Calculated properties

DFT-LDA predicts that a neutral Zn vacancy (VZn) in PdZn (R-3m, no. 166) (Pd-rich case, periodic cell with 32 atoms) (remark: doubtful) has a formation energy of 0.70 eV.
PBE+D3 predicts that Al incorporated on the In sublattice (AlIn) (site 2 of 2) in Ga₂InN₃ (R3, no. 146) (1 of 4 replaced) (remark: doubtful: it includes the strain energy of another functional's geometry) has a substitution energy of -3.36 eV.
DFT (PBEsol) predicts that neutral interstitial Li (Liᵢ) in AlAs₂BiGa₂InSb (Pm, no. 6) (32-atom supercell, elemental reference states) (remark: doubtful) has a formation energy of -0.35 eV.
r2SCAN+D3(BJ)-ATM gives a sheet of CdMgCl4 (C2/m) (5 layers) an electron affinity of 3.51 eV.
PET-MAD-S 1.6 (machine-learned potential) predicts that the η-AuSn₄ (001) surface (Ccce, no. 68) (film thickness 6.6 Å) has a surface energy of 0.41 J/m2.
GFN1-xTB (tight binding) gives a neutral C vacancy (VC) (site 3 of 4) in ordered Ge₀.₅Si₂Sn₀.₅C₂ (P3m1, no. 156) (30 atoms/cell) a density of states within about 0.4 eV of the Fermi level of 0.143 states/eV per atom.
DFT (PBEsol) gives ordered Si₁.₅Ge₀.₅C (P2₁, no. 4) a lattice constant a of 4.783 Å, a lattice constant b of 4.745 Å and a lattice constant c of 7.385 Å.
RPBE gives a film, in (001) orientation, of ordered Hf₀.₅Zr₀.₅O₂ (~8 Å thick ({101} of the parent tetragonal lattice)) an electron affinity of 2.73 eV.
MACE-MPA-0 (machine-learned potential) predicts that the CuO₂Pt (110) surface (Pmna, no. 53) (film thickness 6.6 Å) has a surface energy of 1.05 J/m2.
PBE0@PBE gives the monoclinic gallium oxide (110) surface (film thickness 12.0 Å) (remark: doubtful: the cells may differ in a second way, such as a distortion that only some of them made, so their differences needn't come from the stated change) a theoretical band gap of 4.21 eV. Experiment gives bulk Ga2O3 (beta, monoclinic, C2/m) a band gap of 4.6 eV (powder, 300 K, diffuse reflectance).
PBE0@PBE predicts that ordered Mg₀.₂₅Hg₀.₇₅Te (I-42m, no. 121) has a theoretical band gap of 1.34 eV.
AM05 gives AlCuNi (Imm2, no. 44) (remark: doubtful: it includes the strain energy of another functional's geometry) a formation energy of -0.33 eV/atom.
r2SCAN meta-GGA predicts that Bi incorporated on the W sublattice (BiW) in MoNbSe₈W₂ (P-6m2, no. 187) (25% Bi substitution) has a density of states within about 0.4 eV of the Fermi level of 0.293 states/eV per atom.
DFT-LDA gives Ag₃Sb (Pmmn, no. 59) (with +2% equibiaxial strain applied parallel to (010)) a density of states within about 0.4 eV of the Fermi level of 0.254 states/eV per atom.
PW91 predicts that Pb₃S₂Se (P-3m1, no. 164) (remark: doubtful: the gap is so narrow that the bands may be inverted) has an electron effective mass of 0.12 m_e.
PW91 gives Fe substituting for Al in Ti3W3Al2C4 (P-3m1) (25% Fe) a density of states within about 0.4 eV of the Fermi level of 0.422 states/eV per atom, a spin polarisation near the Fermi level of -2.68 %, a net spin moment of the cell of 1.319 μB and a largest spin moment on one atom of 1.587 μB.
DFT (PBEsol) gives the (100) surface of SrYCoO4 (I4mm) (7.4 Å film) a surface energy of 1.17 J/m2.
MACE-MPA-0 (machine-learned potential) gives O substituting for B in YB2C2 (C2/m) (1 in 12) a substitution energy of 0.73 eV.
MACE-MPA-0 (machine-learned potential) predicts that B20 ruthenium monosilicide has a volume of 13.2 Å³/atom.
DFT (PBE) predicts that a neutral H interstitial in ZrTa2C3 (P-3m1) (24-atom cell, from the pure elements) (remark: doubtful: it includes the strain energy of another functional's geometry) has a formation energy of 1.64 eV.
DFT (PBE) gives the AlGaN₃Sc (010) surface (C2/c, no. 15) (film thickness 9.3 Å) a surface energy of 1.69 J/m2.
DFT (PBEsol) predicts that the dhcp palladium (10-10) surface (film thickness 9.5 Å) has a mean distance to the nearest neighbour of 2.688 Å, a distance between the film's outermost nuclei of 8.045 Å and a shortest distance between two atoms of 2.683 Å.
PET-OMat-S (machine-learned potential) predicts that As₃Li₄PSe₈ (Cm, no. 8) has a shear modulus (Hill average) of 13.80 GPa, a Young's modulus (Hill average) of 33.29 GPa, a highest zone-centre vibration of the computed cell of 382.4 cm⁻¹, an energy of mixing from LiAsSe2 and LiPSe2 in the C2/m structure of 0.379 meV/atom, a Poisson's ratio (Hill average) of 0.206 and a longitudinal speed of sound in a polycrystal of 2.967 km/s.
PET-OMAD-S+D3(BJ) (machine-learned potential) predicts that a nanosheet of lead tetrafluoride (PbF₄) (I4/mmm, no. 139) (number of layers: 1) has a cleavage energy of 0.26 J/m2.
DFT-LDA predicts that a sheet of SnGeSb4Te8 (C2/m) (1 layer) has an ionization potential of 4.96 eV.
r2SCAN+rVV10 predicts that BiSbSe₂Te (R3m, no. 160) has an electron effective mass of 0.13 m_e.
DFT (PBEsol) gives the chalcopyrite copper indium diselenide (110) surface (I-42d, no. 122) (film thickness 6.2 Å) a theoretical band gap of 0.77 eV. In the lab, bulk CuInSe2 (chalcopyrite, I-42d) shows a band gap of 1.02 eV (300 K).
PBE+D3(BJ) gives a nanosheet of Ga₂Sb₄Se₆Te₃ (Cm, no. 8) (number of layers: 1) a theoretical smallest direct gap of 0.911 eV.
DFT (PBE) gives a nanosheet of niobium diselenide (NbSe₂) (P6₃/mmc, no. 194) (2 layers thick) a work function of 5.56 eV. In the lab, NbSe2 (P63/mmc) shows a work function of 5.9 eV.
r2SCAN meta-GGA gives a neutral Al antisite on the Sc site (AlSc) (site 2 of 2) in ordered Sc₀.₅In₀.₂₅Al₀.₂₅N (P2/m, no. 10) (32-atom supercell, elemental reference states) (remark: doubtful) a formation energy of 1.62 eV.
revPBE gives neutral interstitial H (Hᵢ) in CN₂Ta₃ (P-6m2, no. 187) (24 atoms/cell) a density of states within about 0.4 eV of the Fermi level of 0.328 states/eV per atom.
DFT (PBE) gives the ordered NbAs₀.₅P₀.₅ (010) surface (Imm2, no. 44) (film thickness 3.4 Å) an ionization potential of 4.95 eV.